Calculated properties

With rev-vdW-DF2, we obtain for Ta3ReS8 (space group P-6m2) (+4.5% biaxial strain in the (0001) plane) a density of states within about 0.4 eV of the Fermi energy of 0.632 states/eV per atom, a ΔE vs. the undeformed cell of 57.10 meV/atom and an average in-plane normal stress (+ tensile, − compressive) of 10.16 GPa.
With r2SCAN meta-GGA, we obtain for Ag3Cu3Pt (space group Cmcm) (+0.5% biaxial strain in the (100) plane) a density of states within about 0.4 eV of the Fermi energy of 0.286 states/eV per atom, a ΔE vs. the undeformed cell of 0.394 meV/atom and an average in-plane normal stress (+ tensile, − compressive) of 0.888 GPa.
With HSE03, we obtain for Sr2PtAuGa12 (space group I4/mmm) a density of states within about 0.4 eV of the Fermi energy of 0.250 states/eV per atom.
Calculations on CoNi4Ru2Al4 (space group P3m1) with DFT (PBEsol) yield a density of states within about 0.4 eV of the Fermi energy of 0.947 states/eV per atom, a spin polarization near the Fermi level of -8.91 % and a largest on-site spin moment of 0.299 μB.
With r2SCAN meta-GGA, we obtain for NbWAl10 (space group P312) a density of states within about 0.4 eV of the Fermi energy of 0.355 states/eV per atom, a Voigt–Reuss–Hill shear modulus of 96.25 GPa, a Young's modulus E in the Hill approximation of 231.1 GPa, a single-crystal elastic constant C11 of 244.1 GPa, a single-crystal elastic constant C12 of 68.75 GPa and a single-crystal elastic constant C13 of 63.79 GPa.
With r2SCAN meta-GGA, we obtain for Fe2Co2Pt5Au3 (space group Cm) a density of states within about 0.4 eV of the Fermi energy of 0.596 states/eV per atom, a spin polarization near the Fermi level of -55.51 % and a largest on-site spin moment of 3.487 μB.
Calculations on NbCo6Cu5 (space group Cmmm) (on the lattice of NbCo6Al5) with DFT (PBEsol) yield a density of states within about 0.4 eV of the Fermi energy of 1.161 states/eV per atom, a spin polarization near the Fermi level of -59.12 % and a largest on-site spin moment of 1.153 μB.
Calculations on Fe5Ga7 (space group I4mm) (on the lattice of Fe5Sn7) with r2SCAN meta-GGA yield a density of states within about 0.4 eV of the Fermi energy of 0.507 states/eV per atom, a spin polarization near the Fermi level of -27.74 % and a largest on-site spin moment of 2.940 μB.
With r2SCAN+D3(BJ), we obtain for WReS4 (space group P-3m1) a density of states within about 0.4 eV of the Fermi energy of 0.478 states/eV per atom.
Calculations on Zr4CoPt3Ge4 (space group Pm) with r2SCAN meta-GGA yield a density of states within about 0.4 eV of the Fermi energy of 0.486 states/eV per atom.
Calculations on Pd8Ge2Bi (space group C2/m) with r2SCAN+SOC yield a density of states within about 0.4 eV of the Fermi energy of 0.391 states/eV per atom.
Calculations on ordered Cr3Sn0.5Si0.5 (space group P-3) with r2SCAN meta-GGA (remark: doubtful) yield a density of states within about 0.4 eV of the Fermi energy of 0.778 states/eV per atom and a ΔE relative to the Pm-3 configuration of -18.43 meV/atom.
Calculations on Mo4Se6TeS (space group P1) with rev-vdW-DF2 yield a density of states within about 0.4 eV of the Fermi energy of 0.308 states/eV per atom.
With WC, we obtain for TaFe (space group Pm-3m) (spins up-up-down-down) a density of states within about 0.4 eV of the Fermi energy of 1.040 states/eV per atom and a largest on-site spin moment of 0.988 μB.
Calculations on HfVSn2S8 (space group P3m1) (no spin) with DFT-LDA yield a density of states within about 0.4 eV of the Fermi energy of 0.391 states/eV per atom.
With BEEF-vdW, we obtain for Sn2Ge9Si5 (space group R3m) a density of states within about 0.4 eV of the Fermi energy of 0.079 states/eV per atom.
With DFT-LDA, we obtain for Y2ScZn6Al6 (space group Fmmm) (-1.2% uniaxial strain along [001]) a density of states within about 0.4 eV of the Fermi energy of 0.284 states/eV per atom.
Calculations on CrPt12Zn3 (space group P4/mmm) (-0.5% biaxial strain in the (001) plane) with r2SCAN meta-GGA yield a density of states within about 0.4 eV of the Fermi energy of 0.791 states/eV per atom, a spin polarization near the Fermi level of 13.22 %, a largest on-site spin moment of 3.010 μB, a ΔE vs. the undeformed cell of 0.640 meV/atom and an average in-plane normal stress (+ tensile, − compressive) of -1.462 GPa.
Calculations on LiMgRh8Zn2Ga4 (space group I4/mmm) with DFT (PBEsol) yield a density of states within about 0.4 eV of the Fermi energy of 0.436 states/eV per atom.
With DFT-LDA, we obtain for InCuO (space group P2_1/m) a density of states within about 0.4 eV of the Fermi energy of 0.170 states/eV per atom.
Calculations on Re2S2TeSe (space group Imm2) with DFT-LDA yield a density of states within about 0.4 eV of the Fermi energy of 0.135 states/eV per atom.
With DFT-LDA, we obtain for Y5Ge3 (space group P6_3/mcm) (at 1.5 GPa) a density of states within about 0.4 eV of the Fermi energy of 0.634 states/eV per atom.
With MVS, we obtain for ferberite (ferrous tungstate) (space group P2/c) a density of states within about 0.4 eV of the Fermi energy of 0.461 states/eV per atom, a spin polarization near the Fermi level of -99.75 % and a largest on-site spin moment of 3.781 μB. Experiment gives it an ordered moment of 4.75 μB (for Fe, at 30 K, by neutron diffraction, on a powder).
With revTPSS, we obtain for Mo3Co4Ni5 (space group P4/mmm) a density of states within about 0.4 eV of the Fermi energy of 1.308 states/eV per atom.